DFT results

When Bi2SSeTe (space group R3m, no. 160) is calculated with r2SCAN+rVV10 (remark: doubtful: it includes the strain energy of another functional's geometry), the formation energy is -0.41 eV/atom. When the (11-20) surface plane of ordered Ta0.5Nb0.5N (space group P-6m2, no. 187) (thickness t = 5.9 Å) is calculated with r2SCAN, the work function is 4.32 eV. We ran r2SCAN+D3(BJ) on a sheet of Nb2CS2 (space group R-3m) (1 layer) and found that its computed band gap is 0.00 eV. Measurements on bulk Nb2CS2 (MXene) find a band gap of 0 eV (a metal, no gap). We ran SCAN on InGa2Al3P2N4 (space group Cm, no. 8) and found that its volume is 14.4 Å³/atom. We ran r2SCAN on Ta substituting for Ti in TiNbGe2 (space group Cmmm) (12.5% Ta) and found that its density of states within about 0.4 eV of the Fermi level is 0.500 states/eV per atom. We ran PBE on beta-TaNO (space group P21/c) and found that its volume is 10.9 Å³/atom. Experimentally, it has a volume of 10.66 Å³/atom (diffraction). When the (010) surface of SnGeO4 (space group Cmmm) (6.6 Å film) is calculated with PBE, the surface energy is 0.79 J/m2. When a neutral titanium vacancy in ordered Zr0.5Ti0.5N (space group R-3m, no. 166) (28-atom cell, μi = μi(pure element)) is calculated with PBEsol, the formation energy is 3.51 eV. When YB6 (space group Pm-3m) is calculated with r2SCAN, the computed band gap is 0.00 eV. When substitutional antimony on the tin site in SnGe2Te3 (space group Cm, no. 8) (substituted fraction x = 1/4) is calculated with r2SCAN (remark: doubtful), the lattice constant c is 10.62 Å, the mean distance from the doped site to its 6 nearest neighbours is 3.171 Å and the change in volume per atom is -1.238 %. When substitutional germanium on the gallium site in In2GaAlSb4 (space group P1, no. 1) (substituted fraction x = 1/4) is calculated with r2SCAN+SOC (remark: doubtful: it includes the strain energy of another functional's geometry), the substitution energy is 1.21 eV. When the (100) surface plane of ordered ZnS0.4Se0.6 (space group I-4m2, no. 119) (thickness t = 4.0 Å) is calculated with PBE+D4, the ionization potential is 5.75 eV. We ran MACE-MPA-0 (machine-learned potential) on ordered Zn0.5Cd0.5 (space group C2/m, no. 12) and found that its formation energy is 0.05 eV/atom. When a neutral Ga vacancy (site 2 of 2) in InGaAs2 (space group Amm2) (32-atom cell) is calculated with r2SCAN, the computed widest gap near the Fermi level is 0.376 eV and the computed gap between filled and empty levels is 0.000 eV. When Ga0.5In0.5As (alloy, F-43m) is measured, the band gap is 0.72 eV (polycrystal, 300 K, direct, n = 5e16 to 2.5e18 cm-3, photoconductivity). When the (010) surface plane of InGa2N3 (space group Cm, no. 8) (thickness t = 5.0 Å) is calculated with HSE06@PBE, the electron affinity is 4.35 eV. We ran WC on SnPb2Se2Te (space group Immm, no. 71) (remark: doubtful: it includes the strain energy of another functional's geometry) and found that its formation energy is -0.49 eV/atom. We ran PBEsol on the (11-20) surface plane of WC-type NbN (thickness t = 4.4 Å) and found that its mean distance to the nearest neighbour is 2.099 Å, its distance between the film's outermost nuclei is 2.756 Å and its shortest distance between two atoms is 2.054 Å. We ran PBEsol on Cd3SeTe2 (space group P3m1, no. 156) and found that its computed widest gap near the Fermi level is 0.265 eV and its computed gap between filled and empty levels is 0.265 eV. When Ti5C2N3 (space group R-3m, no. 166) is calculated with PBEsol, the formation energy is -1.57 eV/atom. We ran PBE+D3(BJ) on a neutral arsenic interstitial in c-BAs (As-rich environment, 54 atoms per supercell) (remark: doubtful: it includes the strain energy of another functional's geometry) and found that its formation energy is 7.92 eV. When InGaSeTe (space group R3m, no. 160) is calculated with PBE+D3(BJ), the hole mass (harmonic mean over directions) is 0.124 m_e, the shear modulus (Hill average) is 16.58 GPa, the Young's modulus (Hill average) is 41.38 GPa, the elastic constant C11 is 69.40 GPa and the elastic constant C12 is 19.36 GPa. We ran rev-vdW-DF2 on neutral selenium on the tellurium site (next to 3 W) in WMoSe3Te (space group P3m1, no. 156) (36-site supercell) and found that its mean outward shift of the defect site's first shell of neighbours is -0.046 Å and its largest shift of a host atom is 0.049 Å. When the (11-20) surface plane of ordered Cd0.5Hg0.5Te (space group P3m1, no. 156) (thickness t = 9.4 Å) is calculated with PBE, the electron affinity is 4.12 eV. We ran optB88-vdW on the (001) surface plane of Ru2Rh (space group Cmcm, no. 63) (thickness t = 4.3 Å) and found that its computed band gap is 0.00 eV.